Computed values

monoclinic AlNbO4 in C2/m by DFT-r2SCAN → volume 11.8 Å³ per atom
TiNBr in R-3m by DFT (LDA) → volume 15.4 Å³ per atom [measured: TiNBr (Pmmn): volume = 18.26 Å³/atom (diffraction)]
Au$_2$CdSiS$_3$Te in #8 by DFT-r2SCAN → volume 24.2 Å³ per atom
Al$_5$P$_3$BiSb in #160 by PET-OMat-S (machine-learned potential) → volume 24.7 Å³ per atom
gahnite (zinc aluminate), -1.5% uniaxial strain along [111] by PET-OMat-S (machine-learned potential) → volume 9.7 Å³ per atom [measured: unstrained ZnAl2O4 (Fd-3m): volume = 9.44 Å³/atom (diffraction)]
GeSiO$_4$ in #65 by PET-OMAD-S+D3(BJ) (machine-learned potential) → volume 8.5 Å³ per atom
TaPtPd4 in P2/m by DFT-r2SCAN → volume 15.3 Å³ per atom
In$_2$SbSe in #123 by DFT-PBEsol → volume 25.9 Å³ per atom
Zr$_2$As in #139, +1% uniaxial strain along [001] by DFT-HSE06 → volume 19.6 Å³ per atom
CsGeBr3 in Pnma by PET-OMat-S (machine-learned potential) → volume 36.4 Å³ per atom
SrMg$_2$N$_2$ in #164, +2% biaxial strain in the (0001) plane by DFT-PBEsol → volume 14.6 Å³ per atom
WMo$_2$STe$_3$Se$_2$ in #8 by optB86b-vdW → volume 23.0 Å³ per atom
Cu5In in R32 by PET-MAD-S 1.6 (machine-learned potential) → volume 13.0 Å³ per atom
L12 CrPt$_3$ in #221, +0.75% biaxial strain in the (110) plane by DFT-r2SCAN → volume 14.9 Å³ per atom [measured: unstrained CrPt3 (Pm-3m): volume = 14.52 Å³/atom (diffraction)]
Na$_2$TlBiI$_3$Br$_3$ in #1 by DFT-PBEsol → volume 37.1 Å³ per atom
Ga$_3$AlN$_3$As in #6, -2.4% biaxial strain in the (001) plane by DFT-HSE06 → volume 13.1 Å³ per atom
Y3Au2In in P4/mmm by HSEsol → volume 23.6 Å³ per atom
CdMg$_3$ZnS$_2$Te$_3$ in #8, -0.8% biaxial strain in the (001) plane by DFT-PBEsol → volume 27.7 Å³ per atom
Zr3FeZn2 in P4/mmm by DFT-HSE06 → volume 18.2 Å³ per atom
SrYPb4 in I-4m2 by MS-B86bl → volume 33.7 Å³ per atom
AuSn$_2$ in #58, +1.5% biaxial strain in the (010) plane by PET-OMat-S (machine-learned potential) (remark: doubtful: it relaxed to a cell whose proportions differ from the given one's by over 8%) → volume 27.0 Å³ per atom [measured: unstrained AuSn2 (Pbca): volume = 23.72 Å³/atom (diffraction)]
TiTe in Pnma by DFT-r2SCAN → volume 21.6 Å³ per atom [measured: TiTe (P63/mmc): volume = 20.34 Å³/atom (diffraction)]
FePd$_2$Rh in #119, at 4 GPa by rev-vdW-DF2 → volume 13.7 Å³ per atom
ZrRu$_2$Si in #225, -2% uniaxial strain along [001] by vdW-DF-cx → volume 14.5 Å³ per atom
FeIn$_2$ in #69 by DFT-PBEsol (remark: not the ground state) → volume 18.6 Å³ per atom
InGa$_2$N$_3$ in #44 by DFT (LDA) → volume 12.3 Å³ per atom
Zr$_2$TiHfN$_4$ in #156 by r2SCAN+SOC → volume 11.3 Å³ per atom
CaInSI in #160 by DFT (LDA) → volume 29.2 Å³ per atom
Mo$_2$Al in #164 by DFT-HSE06 → volume 15.1 Å³ per atom
AlB$_3$N$_4$ in #215, -1.5% uniaxial strain along [110] by DFT-r2SCAN → volume 6.9 Å³ per atom
NaBaP in #129 by DFT (LDA) → volume 26.7 Å³ per atom [measured: NaBaP (P-62m): volume = 28.37 Å³/atom (diffraction)]
KTaN$_2$ in #122 by DFT-PBEsol → volume 18.1 Å³ per atom